Crystal & Space group & Case & Functional & Calculated energy gap [eV] & experiment \\
\hline
orthorhombic Au4Al & Cmmm & - & r²SCAN+D4+SOC & 0.0 & Au4Al (P213): band gap 0 eV (a metal, no gap) \\
Heusler AuAgZn2 & - & at the lattice parameters of ScAgZn2 & HSE & 0.0 & - \\
monoclinic ordered In0.5Ga0.5Se & C2/c & at the lattice parameters of InGaS2 & HSE & 0.0 & - \\
monoclinic InBiSb2O6 & Pc & - & GGA-PBEsol & 2.4 & - \\
cubic ordered Al0.75In0.25As & P-43m & at 6 GPa & DFT-LDA & 1.5 & - \\
tetragonal BaIr2As2 & I4/mmm & - & vdW-DF3-opt2 & 0.0 & - \\
orthorhombic MoRh2Zn & Pmmm & - & HSE & 0.0 & - \\
orthorhombic Mg6CdO7 & Immm & - & HSE & 4.1 & - \\
monoclinic Sr2Lu2Cu2Se3S3 & Cm & uniaxial strain ε = -1.5% along [010] & HSE & 2.0 & - \\
rhombohedral calcium zirconate & R-3c & at the lattice parameters of SrZrO3 & HSE & 5.2 & - \\
orthorhombic Ca2VO3 & Immm & - & HISS & 4.6 & - \\
orthorhombic Mg3RhGa2 & Immm & uniaxial strain ε = +2% along [100] & optB86b-vdW & 0.0 & - \\
rhombohedral ordered Cd0.8Zn0.2Te & R3m & - & r²SCANh+SOC & 1.4 & Cd0.8Zn0.2Te (alloy, F-43m): optical gap 1.57 eV (300 K, transmission cut-on energy, optical transmission) \\
MgHg3S2Te2 & R3m & +2% biaxial strain in the (0001) plane, other dimensions held & HSE & 0.0 & - \\
orthorhombic Ba2PtO4 & Cmmm & - & r²SCAN & 0.6 & - \\
rhombohedral ordered Cd0.4Hg0.6S & R3m & - & HSE & 0.9 & - \\
tetragonal ordered Sc0.5In0.5N & I4_1/amd & - & HSE & 2.5 & - \\
trigonal CdZn5S4Se2 & P3m1 & shear strain of +6.75% between the [0001] and [11-20] directions & DD-PBE0 & 2.6 & - \\
rhombohedral Ba2BiNbO6 & R-3 & under biaxial strain of +2% in the (0001) plane & HISS & 3.7 & Ba2BiNbO6 (double perovskite, R-3): band gap 2.8 eV (film, 300 K, UV-vis-NIR absorption) \\
gamma-nitrogen & - & at 2 GPa & r²SCAN & 6.8 & N2 (Pa-3): optical gap 8.5 eV (film, 6 K, VUV absorption) \\
rhombohedral B2PSb & R3m & - & HSE & 0.9 & - \\
tetragonal ZnAl2SiN4 & I-42m & - & HSE & 4.5 & - \\
orthorhombic YRhC2 & Amm2 & - & LDA+SOC & 0.0 & - \\
trigonal NbWSSe3 & P3m1 & under biaxial strain of -1.6% in the (0001) plane & HSE06+D3(BJ) & 0.0 & - \\